{"compound": "monoclinic Pt3Pd2Ni3Si4", "space_group": "Pm, monoclinic", "system": "+1% uniaxial strain along [001]", "method": "DFT (r2SCAN)", "calculated electronic band gap [eV]": 0.0}
{"compound": "zinc-blende ZnS", "space_group": "F-43m", "system": "-2% uniaxial strain along [111]", "method": "DFT-PBEsol", "strain energy per atom [meV per atom]": 3.075, "axial stress under uniaxial loading (tensile positive) [GPa]": -2.419}
{"compound": "trigonal MgZn4O5", "space_group": "P3m1, trigonal", "system": "P3m1 order with 10% unlike pairs", "method": "MACE-MPA-0 (machine-learned potential)", "volume [Å³ per atom]": 12}
{"compound": "AuCu3-type YTl3", "space_group": "Pm-3m, cubic", "method": "PET-OMat-S (machine-learned potential)", "longitudinal sound velocity v_l (polycrystalline) [km s⁻¹]": 2.498, "v_t (polycrystal) [km s⁻¹]": 1.245, "Θ_D (elastic) [K]": 138.1}
{"compound": "orthorhombic CaMnSnO4", "space_group": "Imma, orthorhombic", "system": "+2% uniaxial strain along [100]", "method": "DFT-PBE", "volume [Å³ per atom]": 14}
{"compound": "monoclinic YScIn4N6", "space_group": "Cm, monoclinic", "method": "DFT (r2SCAN)", "volume [Å³ per atom]": 16}
{"compound": "rhombohedral Nb2FePt3", "space_group": "R-3m, rhombohedral", "system": "on the lattice of Hf2FePt3", "method": "DFT-PBE", "net magnetic moment μ [μB per atom]": 0.6}
{"compound": "monoclinic Ag3Ga3Se5Te", "space_group": "Cm, monoclinic", "method": "PBE+D3(BJ)", "average distance from the Ag site to its 4 nearest neighbors [angstrom]": 2.722}
{"compound": "Mn2CoPd", "space_group": "P4/mmm", "method": "SevenNet-l3i5 (machine-learned potential)", "volume [Å³ per atom]": 14}
{"compound": "trigonal In3Al3N4As2", "space_group": "P3m1, trigonal", "method": "DFT-PBEsol", "volume [Å³ per atom]": 17}
{"compound": "cubic FeRu", "space_group": "Pm-3m, cubic", "system": "+2% biaxial strain in the (001) plane", "method": "CHGNet 0.3.0 (machine-learned potential)", "volume [Å³ per atom]": 13}
{"compound": "L1₂-ordered Pt3Ag", "method": "revPBE", "near-Fermi-level density of states (DOS, window half-width ≈ 0.2 eV) [states/eV per atom]": 0.936, "mean Fermi speed [10⁵ m/s]": 4.194}
{"compound": "rhombohedral Zr2NO", "space_group": "R-3m, rhombohedral", "method": "SevenNet-0 (machine-learned potential)", "remark": "without LO-TO splitting", "highest Γ-point phonon frequency [1/cm]": 450}
{"compound": "monoclinic Ni4SiGe3", "space_group": "Pm, monoclinic", "system": "+2% biaxial strain in the (001) plane", "method": "DFT (r2SCAN)", "distance from nickel to the furthest atom in its first coordination sphere [angstrom]": 2.876, "ε_⊥ (normal to the (001) plane) [%]": -2.127}
{"compound": "orthorhombic In6P5As", "space_group": "C222, orthorhombic", "system": "+2.4% biaxial strain in the (001) plane", "method": "SevenNet-0 (machine-learned potential)", "volume [Å³ per atom]": 27}
{"compound": "monoclinic YSc3Al2N6", "space_group": "C2, monoclinic", "method": "DFT-PBE", "volume [Å³ per atom]": 11}
{"compound": "rhombohedral HfNiSi4", "space_group": "R-3m, rhombohedral", "method": "DFT-PBE", "heat of formation [eV atom⁻¹]": -0.3}
{"compound": "Mg2SbI", "space_group": "P-6m2", "system": "at 0.5 GPa", "method": "DFT-PBEsol", "length of lattice vector a [angstrom]": 4.255, "cell length c [angstrom]": 7.066, "mass per unit volume [g/cm³]": 4.456, "nearest-neighbor distance averaged over all atoms [angstrom]": 2.945, "average distance from the Mg site to its 7 nearest neighbors [angstrom]": 3.018}
{"compound": "Ce2TiO6", "space_group": "P-3m1", "method": "DFT-PBEsol", "remark": "without LO-TO splitting", "highest Γ-point phonon frequency [1/cm]": 590}
{"compound": "WMoSeTe2S", "space_group": "P3m1", "system": "+1% biaxial strain in the (0001) plane", "method": "rev-vdW-DF2", "conduction-band effective mass [m₀]": 0.87}
{"compound": "tetragonal Pb2TiRuO6", "space_group": "P4/mmm, tetragonal", "method": "DFT-PBE", "volume [Å³ per atom]": 13}
{"compound": "tetragonal elemental iron", "space_group": "I4/mmm, tetragonal", "system": "-1% biaxial strain in the (001) plane", "method": "DFT-PBEsol", "net magnetic moment μ [μB per atom]": 0.0, "lab value": "Fe (bct, I4/mmm): saturation moment per atom = 2.2 μB (40 K, 0.8 nm film on MgO(001), Au capped, polarised neutron reflection)"}
{"compound": "trigonal AlSbNP", "space_group": "P3m1, trigonal", "method": "rev-vdW-DF2", "length of lattice vector a [angstrom]": 3.328, "cell length c [angstrom]": 8.121, "mass per unit volume [g/cm³]": 4.130, "nearest-neighbor distance averaged over all atoms [angstrom]": 2.221}
{"compound": "Na2GeO3", "space_group": "Cmc21", "system": "at 5 GPa", "method": "DFT-PBEsol", "calculated smallest direct gap [eV]": 3.401}
{"compound": "monoclinic ScGaBN3", "space_group": "Cm, monoclinic", "method": "MACE-MPA-0 (machine-learned potential)", "lowest zone-center optical phonon frequency (negative if imaginary) [1/cm]": -244.1}
{"compound": "hexagonal Mo3ReS8", "space_group": "P-6m2, hexagonal", "system": "at 1.5 GPa", "method": "DFT (LDA)", "near-Fermi-level density of states (DOS, window half-width ≈ 0.4 eV) [states/eV per atom]": 0.246}
{"compound": "trigonal Si3C2Ge", "space_group": "P3m1, trigonal", "method": "DFT-PBE", "heat of formation [eV atom⁻¹]": 0.2}
{"compound": "trigonal Al2AsP", "space_group": "P3m1, trigonal", "system": "+3% biaxial strain in the (10-10) plane", "method": "DFT-PBEsol", "lowest zone-center optical phonon frequency (negative if imaginary) [1/cm]": 87.85}
{"compound": "monoclinic AgCuO2", "space_group": "C2/m, monoclinic", "system": "-3% biaxial strain in the (001) plane, other dimensions held", "method": "DFT-PBE", "near-Fermi-level density of states (DOS, window half-width ≈ 0.2 eV) [states/eV per atom]": 0.297, "mean Fermi speed [10⁵ m/s]": 2.013}
{"compound": "rhombohedral manganese metastannate", "space_group": "R3c, rhombohedral", "system": "-3% biaxial strain in the (0001) plane", "method": "DFT-PBEsol", "volume [Å³ per atom]": 11, "lab value": "unstrained MnSnO3 (R-3): volume = 12.02 Å³/atom (diffraction)"}
{"compound": "δ2-molybdenum mononitride", "system": "-2.25% biaxial strain in the (11-20) plane, other dimensions held", "method": "DFT-PBE", "nearest-neighbor distance averaged over all atoms [angstrom]": 2.142, "distance from molybdenum to the closest atom in its first coordination shell [angstrom]": 2.142, "distance from molybdenum to the furthest atom in its first coordination sphere [angstrom]": 2.146}
{"compound": "rhombohedral NaLiNb2O6", "space_group": "R3, rhombohedral", "method": "DFT-PBE", "volume [Å³ per atom]": 12}